DFT results

SrPbGeO5 (space group C2/c) / HSE06 / calculated minimum direct energy gap 3.10 eV
Fe-Au compound FeAu4 (space group I4/m, no. 87), (231) slab / r2SCAN / surface formation energy 1.1 J/m^2
MgP4O6Cl10 (space group P-1) / r2SCAN+rVV10 / magnetization M 0.0 μB/atom
Pd3Ag5 (space group R-3m) / rev-vdW-DF2 / magnetization M 0.0 μB/atom
cadmium chromium oxide Cd3CrO6 (space group P-1, no. 2) / a photodiode's simulation (drift-diffusion, with HSE06's gap and AMSET on r2SCAN's bands) / photodetector bandwidth 0.15 GHz / η × f_3dB 0.15 GHz / saturation photocurrent density 10.2 A/cm² / quantum efficiency η at λ = 355 nm 100 %
yttrium zirconium nitride YZr3N4 (space group R-3m, no. 166) / r2SCAN / mean atomic volume 13 Å^3/atom
ordered ZnSe0.25S0.75 (space group P-43m, no. 215) / HSE06 / calculated band-gap energy 3.0 eV
Y2O2Te (space group I4/mmm), start: r²SCAN / G₀W₀@r2SCAN / smallest vertical quasi-particle gap at the G₀W₀ level with an r²SCAN reference 3.61 eV / offset of the smallest direct gap above the band gap in G0W0 starting from r2SCAN 1.34 eV
Ba-Rh-Cu compound Ba2RhCu (space group P63/mmc, no. 194) / r2SCAN / line resistivity at 8 nm linewidth and 300 K (square cross-section, r2SCAN with any spin-orbit coupling correction) 51.1 micro-ohm cm / electron transport relaxation time τtr at 300 K (Drude model, r2SCAN, incl. any SOC correction) 49.3 fs / electrical resistivity due to phonon scattering at 77 K in the Ziman approximation, using r2SCAN with any correction for spin-orbit interaction 5.02 micro-ohm cm / intraband plasma energy at the r2SCAN level 2.07 eV / r2SCAN phonon-limited temperature coefficient of resistivity α at 300 K with any correction for spin-orbit coupling 0.343 % per K / resistivity anisotropy ρ_max/ρ_min (r2SCAN, with any spin-orbit correction) 1.58
zinc indium telluride Zn3In2Te6 (space group R3, no. 146) / AMSET without the carriers' screening of phonons (r2SCAN's bands fitted to HSE06's, with spin-orbit coupling) / Fröhlich scattering fraction for electrons in the impurity-free crystal at 900 K 94 % / thermoelectric power factor (PF) anisotropy ratio, best/worst axis, with electron doping optimised for the best axis (AMSET, T = 900 K) 7.0 / maximum n-type power factor along the best axis at 900 K (AMSET) 18.9 μW/(cm K²) / electron conductivity σn at 900 K (10¹⁹ electrons/cm³, AMSET) 76 S/cm / μn from AMSET at 900 K and 10¹⁹ electrons/cm³ 47 cm² V⁻¹ s⁻¹
ordered CdSe0.25S0.75 (space group Pmn21, no. 31) / derived from AMSET without the carriers' screening of phonons (r2SCAN's bands fitted to HSE06's, with spin-orbit coupling), and from the phonons' Boltzmann equation (r2SCAN+rVV10) / p-type zT_max at 600 K with κ_lat extrapolated from 300 K 0.162
CdSbS2Cl (space group Pnma, no. 62) / HSE06+D3 / mean atomic volume 22 Å^3/atom [experiment: volume 23.80 Å³/atom (293 K, diffraction)]
Y3O4Br (space group Cmcm) / r2SCAN / magnetization M 0.0 μB/atom
zirconium tantalum nitride ZrTa3N4 (space group Pm-3m, no. 221) / r2SCAN, for the best-conducting or the mean polarisation / lowest plasmon energy (best-conducting or mean polarization) 4.17 eV
chalcopyrite CuBSe2 / HSE06, on the structure from r2SCANh, of the electrons alone, at long wavelengths / HSE06 refractive index 2.790 / birefringence at the HSE06 level 0.028
yttrium palladium aluminum germanide Y3PdAl3Ge2 (space group P-62m, no. 189) / r2SCAN / superconducting gap variation across the Fermi surface (r2SCAN, SOC-corrected where applicable) 95 % / clean-limit λL (r2SCAN, SOC-corrected where applicable) 78 nm / ξ0 (clean limit, r2SCAN + any SOC correction) 530 nm / r2SCAN λ⟨ω²⟩ with spin-orbit correction where applied 196 meV² / ω_log (r2SCAN, with any SOC correction) 17.8 meV
RhTiSbO6 (space group P312, no. 149) / r2SCAN / BTE-calculated LTC along the a axis at 300 K using r2SCAN 25.08 W/m-K / lattice thermal cond. κ_latt ∥ b (T = 300 K, r2SCAN, Boltzmann eq.) 25.08 W/m-K / κL along c at 300 K (r2SCAN-BTE) 35.09 W/m-K / phonon mean free path at which the normalized cumulative κL reaches 0.5 (BTE with r2SCAN, T = 300 K) 112.0 nm / κL (avg., isotopically pure, 300 K, r2SCAN-BTE) 28.59 W/m-K / relative weight of four-phonon processes in the scattering of heat-conducting phonons at 300 K (r2SCAN Boltzmann transport) 3.2 %
SrGa2N2 (space group R-3m) / Boltzmann equation in r2SCAN / proportion of κL due to wave-like phonon tunnelling at 300 K (Boltzmann equation, r2SCAN) 1.10 % / max/min LTC anisotropy at 300 K (DFT-r2SCAN + BTE) 1.10 / 300 K lattice thermal conductivity (LTC) in the lowest-κ direction from r2SCAN Boltzmann transport calculations 14.41 W/m-K / mean relative phonon linewidth at 300 K (BTE, r2SCAN) 1.79 % / average κL at 300 K (BTE, r2SCAN) 14.90 W/m-K
Mn-Fe-Ga compound Mn4Fe2Ga3 (space group P-3m1, no. 164) / r2SCAN+DMFT at 600 K with a fixed double counting, paramagnetic, with an assumed rate for phonons / DMFT-calculated specific electrical resistance at 600 K 191 micro-ohm cm / thermopower S (DMFT, PM phase, 600 K) -3 μV/K
La3P2Te (space group C2/m, no. 12) / r2SCAN / minimum plasma energy over polarizations 3.25 eV / median-to-maximum ratio of the plasma frequencies along the three principal axes 0.98 / planar-surface αs 67 % / visible light transmittance of a film 10 nm thick 52 % / plasmonic figure of merit −ε′/ε″ at 633 nm 0.00 / reflectance at 633 nm 28 %
Er-Ni-Sn compound ErNiSn (space group Pnma, no. 62) / r2SCAN / crystal density 9.71 g/cm3 / energy relative to the most stable decomposition products -45 meV atom⁻¹ / total density of states (TDOS) at EF 0.50 per eV per atom
lanthanum tantalum silicide LaTaSi3 (space group P63/mmc, no. 194) / r2SCAN / modulus of elasticity in shear 83 GPa / E-modulus 204 GPa
Bi14MoO24 (space group P1) / r2SCANh / mean atomic volume 17 Å^3/atom
silver magnesium gallium telluride AgMg2GaTe4 (space group I-42m, no. 121) / DD-r2SCANH with spin-orbit coupling / offset of the lowest direct gap above the band gap computed with DD-r²SCANH 0.00 eV